Calculated properties

Formula & Space group & System & Theory & Remark & Result & measured \\
\hline
Ba7Sr & Fm-3m & - & PET-OMAD-S (machine-learned potential) & - & GH 5.10 GPa; E_Hill 12.42 GPa; stiffness matrix element C11 9.69 GPa; stiffness matrix element C12 6.14 GPa; stiffness matrix element C44 9.98 GPa; largest normal-mode wavenumber at the simulation cell's Brillouin-zone center 83.41 cm-1 & - \\
Ca₂ZnN₂ & I4/mmm, #139 & - & HSE06@PBE & - & theoretical bandgap energy 1.8 eV & optical gap 1.6 eV (roughly, an indirect gap, at 300 K, by diffuse reflectance, on a polycrystal) \\
alpha-quartz BeF₂ & P3₁21, #152 & - & DFT (PBEsol) & without LO-TO splitting & ω_max(Γ) 859 cm-1 & - \\
TiGa₂ & P6/mmm, #191 & - & DFT (PBE) & doubtful & spin polarisation near the Fermi level 30.16 % & - \\
AgSn₃ & I4/mmm, #139 & - & PET-OMat-S (machine-learned potential) & without LO-TO splitting & ω_max(Γ) 111 cm-1 & - \\
MgHgSe₂ & R3m, #160 & - & DFT (PBEsol) & - & mean atomic volume 28 A^3/atom & - \\
MgZnO₂ & P6̄m2, #187 & +2% uniaxial strain along [1-100], other dimensions held & DFT (PBEsol) & - & mean distance to the closest neighbouring atom 2.024 Å; smallest first-neighbour distance of zinc 2.024 Å; largest Zn–ligand distance in the first coordination shell 2.141 Å & - \\
NbVRuC & P6̄m2, #187 & - & PET-MAD-S 1.6 (machine-learned potential) & - & heat of formation -0.4 eV atom⁻¹ & - \\
MgAl₂O₄ spinel & - & - & DFT (PBEsol) & - & heat of formation -3.1 eV atom⁻¹ & formation enthalpy -552.8 kcal/mol (spinel, 298 K) \\
antifluorite Mg₂Si & - & -2.25% biaxial strain in the (001) plane & B3LYP & - & theoretical bandgap energy 1.2 eV & unstrained Mg2Si (antifluorite, Fm-3m): band gap 0.77 eV (0 K) \\
hexagonal Na₃Sb & P6₃/mmc, #194 & +2% biaxial strain in the (0001) plane, other dimensions held & DFT (PBEsol) & - & average electron effective mass 0.06 mₑ & - \\
TiNbC & R3m, #160 & - & optB88-vdW & - & density of states N(E) averaged over approximately EF ± 0.2 eV 0.767 states/eV per atom; average vF 3.187 10⁵ m/s & - \\